Calculated properties

## NaAcSbH (#187), -1% [0001] uniaxial strain
HSE06 hybrid DFT results
volume: 23.3 A^3/atom

## SnPtTe4 (#74)
GGA-PBEsol results
volume: 30.3 A^3/atom

## Ga2Te5 (#87)
HSE06 hybrid DFT results
calculated band gap: 1.63 eV
experimental value: Ga2Te5 (I4/m): smallest direct gap 1.36 eV (film, optical absorption corrected for scattering)

## Ti2Ni (#139)
PET-OMAD-S (machine-learned potential) results
wavenumber of the lowest-lying optical phonon at the Brillouin zone centre (negative if imaginary): 176.1 cm^-1

## B5P3AsSb (#160)
r²SCAN+D4+SOC results
remark: doubtful: the gap is so narrow that the bands may be inverted
hole effective mass (harmonic mean over directions): 0.336 m₀

## Al2BNP2 (Cm)
rev-vdW-DF2 results
remark: doubtful: it includes the strain energy of another functional's geometry
formation enthalpy: -0.65 eV per atom

## tetragonal BaWO4
PBE0+SOC results
calculated band gap: 7.16 eV

## MgGeAs2 (#122), under an applied pressure of 3 GPa
GGA-PBEsol results
remark: without LO-TO splitting
top zone-centre optical mode: 308 cm^-1

## Sr2CdO2ClBr (#107)
MACE-MPA-0 (machine-learned potential) results
G_VRH: 22.20 GPa
VRH Young's modulus: 57.59 GPa
elastic constant C11: 108.2 GPa
elastic constant C12: 52.16 GPa
elastic constant C13: 21.78 GPa
elastic constant C33: 55.09 GPa

## Ba3SrTa2S9 (#164)
r2SCAN meta-GGA results
formation enthalpy: -1.83 eV per atom

## Mg2CdZnSe4 (#115)
GGA-PBEsol results
static relative permittivity: 8.8

## Ti2NiAg (#123)
GGA-PBEsol results
Θ_D (elastic): 347.9 K

## ScTiCu4SiAl (P4/mmm)
GGA-PBEsol results
bulk modulus K: 141 GPa

## Au2In (Cmcm)
DFT-LDA results
volume: 18.6 A^3/atom

## TiPtGe (#186)
PET-OMAD-S (machine-learned potential) results
G_VRH: 47.90 GPa
VRH Young's modulus: 129.8 GPa
elastic constant C11: 260.8 GPa
elastic constant C12: 176.7 GPa
elastic constant C13: 102.8 GPa
elastic constant C33: 151.5 GPa

## HfZr3O8 (#25)
GGA-PBEsol results
remark: without LO-TO splitting
top zone-centre optical mode: 943 cm^-1